Calculated properties

## orthorhombic chromium boride (CrB₄) in Pnnm, no. 58
optB88-vdW results
average DOS within approximately ±0.4 eV of the Fermi level: 0.122 states/eV per atom

## Ca2VAsO7 in Cm, -0.5% uniaxial strain along [100]
DFT (PBEsol) results
strain energy per atom: 0.111 meV/atom
uniaxial normal stress (compression negative): -0.487 GPa

## chalcopyrite MgGeP₂, +0.75% shear strain between [100] and [001]
LC-ωPBE+SOC results
calculated direct gap Eg,dir: 6.311 eV
strain energy per atom: 0.218 meV/atom
σ_shear: 0.440 GPa
experiment: unstrained MgGeP2 (sphalerite, F-43m): band gap 2.0 eV

## rhombohedral GaAl₃BAs₅ in R3m, no. 160
SevenNet-l3i5 (machine-learned potential) results
formation energy per atom: -0.27 eV atom⁻¹

## trigonal V₆GeSn₅ in P3m1, no. 156
DFT-LDA results
remark: doubtful
net magnetic moment μ: 0.06 μB/atom

## orthorhombic B₃N₂As in C222, no. 21, on the lattice of B3N2P
HSEsol results
calculated direct gap Eg,dir: 1.446 eV

## Nb2O2IBr3 in P1, +3% uniaxial strain along [010]
r2SCAN+D3(BJ) results
strain energy per atom: 6.448 meV/atom
uniaxial normal stress (compression negative): 2.845 GPa

## VZr2Se6 in P-31m
HSE06+D3(BJ) results
remark: doubtful: the run may have ended in a false, metastable or unconverged electronic or spin state
average DOS within approximately ±0.4 eV of the Fermi level: 0.264 states/eV per atom
spin polarization around the Fermi energy: 43.46 %
largest local magnetic moment (spin contribution): 1.738 Bohr magnetons

## tetragonal CsCa₄P₂As in P4/mmm, no. 123
DFT (PBEsol) results
stiffness matrix element C44: -2.07 GPa

## orthorhombic strontium calcium platinum germanide (SrCaPt₂Ge₆) in Amm2, no. 38
PBEsol+U+SOC results
average DOS within approximately ±0.2 eV of the Fermi level: 0.303 states/eV per atom

## orthorhombic ruthenium silicide (RuSi) in Cmcm, no. 63
r2SCAN-L results
atomic volume: 14.9 Å³/atom

## rhombohedral intermetallic CoPdNi₂ in R3m, no. 160
HISS results
remark: doubtful: the cell isn't fully relaxed
average DOS within approximately ±0.2 eV of the Fermi level: 0.302 states/eV per atom
spin polarization around the Fermi energy: -25.70 %
largest local magnetic moment (spin contribution): 1.962 Bohr magnetons

## orthorhombic intermetallic SrMgZnAl₂ in Imm2, no. 44
DFT-LDA results
formation energy per atom: -0.24 eV atom⁻¹

## LaCoNiAs2 in F222
DFT (PBEsol) results
average DOS within approximately ±0.4 eV of the Fermi level: 0.835 states/eV per atom
spin polarization around the Fermi energy: -23.95 %
largest local magnetic moment (spin contribution): 0.524 Bohr magnetons

## monoclinic strontium thallium gallium phosphide (SrTlGaP₂) in C2/m, no. 12
PET-MAD-S 1.6 (machine-learned potential) results
Hill shear modulus: 36.75 GPa
Young's modulus E in the Hill approximation: 89.27 GPa
Γ-point frequency of the computational cell's topmost phonon branch: 306.7 1/cm
energy of mixing ΔE_mix (reference states: SrGa₂P₂ and SrTl₂P₂, both in space group R-3m): -17.03 meV/atom
isotropic Poisson ratio (VRH): 0.215
polycrystalline longitudinal elastic wave velocity vl: 4.250 km s⁻¹

## trigonal yttrium scandium aluminum nitride (YScAlN₃) in P3m1, no. 156, +2.4% uniaxial strain along [1-100]
rev-vdW-DF2 results
calculated energy band gap: 0.36 eV

## cubic sodium lithium arsenide (NaLi₂As) in Fm-3m, no. 225
vdW-DF-cx results
calculated energy band gap: 1.20 eV

## tetragonal intermetallic TaPtAl in I4mm, no. 107
PET-OMat-S (machine-learned potential) results
remark: without LO-TO splitting
maximum zone-center phonon frequency (no LO-TO splitting): 345 1/cm

## TaRhCoCu in F-43m
PET-OMat-S (machine-learned potential) results
atomic volume: 13.6 Å³/atom

## alpha-BeI2 in Ibam
HSE06+D3(BJ) results
calculated direct gap Eg,dir: 5.066 eV

## tetragonal manganese cobalt selenide (MnCoSe₂) in P-4m2, no. 115
rVV10 results
remark: doubtful
net magnetic moment μ: 0.36 μB/atom

## trigonal PbSi₂Ge₃ in P3m1, no. 156
r2SCAN meta-GGA results
atomic volume: 24.4 Å³/atom

## trigonal zinc mercury sulfide (Zn₅Hg₃S₈) in P3m1, no. 156
TPSS results
remark: doubtful: it includes the strain energy of another functional's geometry
formation energy per atom: -0.48 eV atom⁻¹

## SbAsO4 in I41/a
DFT (PBEsol) results
formation energy per atom: -1.25 eV atom⁻¹

## monoclinic Mo₂TeSe₃ in C2/m, no. 12
HSE06+D3(BJ) results
calculated energy band gap: 0.92 eV
experiment: Mo2TeSe3 (alloy, P63/mmc): optical gap 1.42 eV (1 layer, photoluminescence peak)

## TiPd2 in I4/mmm, +2% uniaxial strain along [100]
DFT (PBEsol) results
lowest zone-centre optic mode frequency (negative when imaginary): 139.3 1/cm

## Sr2Ag6Al3Ga in P-6m2
DFT (PBEsol) results
atomic volume: 20.1 Å³/atom

## cubic cerium tin oxide (CeSn₃O₈) in Pm-3m, no. 221
r2SCAN+rVV10 results
remark: doubtful: the cell and its end members may not have kept one structure
energy of mixing ΔE_mix (reference states: CeO₂ and SnO₂, both in space group Fm-3m): 98.81 meV/atom

## tetragonal intermetallic NbNi₂Al in P4/mmm, no. 123
AM05 results
lowest zone-centre optic mode frequency (negative when imaginary): 166.3 1/cm

## tetragonal magnesium cadmium zinc selenide (Mg₂CdZnSe₄) in I-42m, no. 121
PET-OMAD-S+D3(BJ) (machine-learned potential) results
Hill shear modulus: 14.85 GPa
Young's modulus E in the Hill approximation: 40.83 GPa
stiffness matrix element C11: 66.43 GPa
stiffness matrix element C12: 49.40 GPa
stiffness matrix element C13: 48.26 GPa
stiffness matrix element C33: 64.37 GPa

## AlB2-type TaB₂
RPA@r2SCAN results
formation energy per atom: -0.67 eV atom⁻¹
experiment: formation enthalpy -209.3 kJ/mol (298 K)

## C49-TiSi₂
DFT (PBEsol) results
electrical resistivity at 300 K: 15.8 μΩ cm
experiment: resistivity 60 μΩ cm (C49)